Computed values

Within DFT (LDA), AgYPd<sub>2</sub> (P4/mmm, no. 123) is found to have an electronic density of states near the Fermi level (within about 0.2 eV) of 0.309 states/eV per atom and a Fermi velocity averaged over the Fermi surface of 5.748 10⁵ m/s. Within HSE12, BaNi<sub>2</sub>P<sub>2</sub> (I4/mmm, no. 139) (under biaxial strain of +3.6% in the (001) plane, other dimensions fixed) (remark: doubtful: it relaxed to a cell whose proportions differ from the given one's by over 8%; without LO-TO splitting) is found to have a maximum zone-center phonon frequency (no LO-TO splitting) of 327 1/cm. Within HISS+SOC, rock-salt SnTe (Fm-3m) is found to have an atomic volume of 32 Å³/atom. When it is measured, the volume is 31.55 Å³/atom (diffraction). Within PET-OMAD-S (machine-learned potential), Lu<sub>2</sub>SbTe (P4/mmm, no. 123) is found to have an elastic modulus C<sub>11</sub> of 64.07 GPa, an elastic modulus C<sub>12</sub> of 83.14 GPa, an elastic modulus C<sub>13</sub> of 16.98 GPa, an elastic modulus C<sub>33</sub> of 134.4 GPa and an elastic modulus C<sub>44</sub> of -8.33 GPa. La2AuGe (Amm2) (on the lattice of La2RhGe) was studied in DFT (PBEsol), where its electronic density of states near the Fermi level (within about 0.2 eV) equals 0.799 states/eV per atom, its Fermi velocity averaged over the Fermi surface equals 3.119 10⁵ m/s, its direction-averaged Drude plasma frequency equals 3.387 eV and its direction-averaged ρλ equals 15.84 10⁻¹⁶ Ω m². Fr<sub>2</sub>NaGaF<sub>6</sub> (Fm-3m, no. 225) was studied in DFT (r2SCAN) (remark: doubtful), where its hole conductivity effective mass (directional harmonic mean) equals 3.088 m0. Nb<sub>2</sub>Cr<sub>3</sub>Co (R-3m, no. 166) was studied in hybrid DFT (HSE06), where its theoretical electronic band gap equals 0.0 eV. rock-salt ZrC (Fm-3m) (-3% biaxial strain in the (110) plane) was studied in LDA+SOC, where its electronic density of states near the Fermi level (within about 0.2 eV) equals 0.147 states/eV per atom. Be<sub>3</sub>Hg<sub>2</sub>ZnSe<sub>6</sub> (P3m1, no. 156) was studied in DFT (r2SCAN), where its formation energy from the elements equals -0.6 eV/atom. Ag<sub>2</sub>HgGeS<sub>4</sub> (I-42m, no. 121) was studied in DFT (LDA), where its elastic modulus C<sub>44</sub> equals 24.46 GPa, its Γ-point frequency of the computational cell's topmost phonon branch equals 367.9 1/cm, its VRH Poisson's ratio equals 0.384, its longitudinal sound speed in the polycrystalline material equals 4.044 km s⁻¹, its transverse acoustic velocity v<sub>T</sub> in polycrystalline form equals 1.755 km s⁻¹ and its Θ<sub>D</sub> (elastic) equals 211.3 K. RbCd4P2Bi (R-3m) was studied in DFT (r2SCAN), where its lattice parameter a equals 4.499 Å, its unit-cell edge length c equals 38.66 Å, its volumetric mass density equals 5.925 g/cc and its avg. NN distance r<sub>NN</sub> equals 2.763 Å. ordered Ba<sub>0.5</sub>Sr<sub>0.5</sub>PtGaSn<sub>2</sub> (Amm2, no. 38) was studied in AM05, where its theoretical electronic band gap equals 0.0 eV.